Computed values

1. 2H-gallium(III) arsenide, under +4.5% shear between [0001] and [11-20]: HISS calculated band gap 1.69 eV [experiment: unstrained GaAs (phase not stated): band gap = 1.43 eV (near room temperature)]
2. Ti3Si4C7 [R3m, #160], (10-10)-plane biaxial strain: +1%: DD-r²SCANH calculated band gap 1.34 eV
3. bismuth antimonate [I41/a, #88]: DD-r²SCANH calculated band gap 4.29 eV
4. LuAcNa2S4 [P2/m, #10], keeping the Na2AcLuSe4 lattice: HSE06 hybrid DFT calculated band gap 3.64 eV
5. AuNi4 [R-3m, #166], at 4 GPa: GGA-PBEsol calculated band gap 0.00 eV
6. MgZnSe2 [P-4m2]: HSE06 hybrid DFT calculated band gap 2.88 eV
7. Pd2Ta [Cmcm, #63], (001)-plane biaxial strain: -0.8%: HSE06 hybrid DFT calculated band gap 0.00 eV
8. Na2KSbSeS3 [Cm, #8]: DFT-LDA calculated band gap 1.74 eV
9. alpha′-gallium sesquisulfide [Cc, #9]: DFT-LDA calculated band gap 1.66 eV [experiment: band gap = 3.05 eV (monoclinic, single crystal, 300 K, thermoreflectance)]
10. ordered Ti0.25Zr0.75S0.25Se1.75 [P3m1, #156], (0001) in-plane biaxial strain of +1%, no out-of-plane cell relaxation: HSE06+D3 calculated band gap 0.83 eV
11. germanium carbide [R-3m, #166]: HSE12s calculated band gap 1.11 eV
12. Be3ZnAt8 [C2]: rVV10 calculated band gap 2.04 eV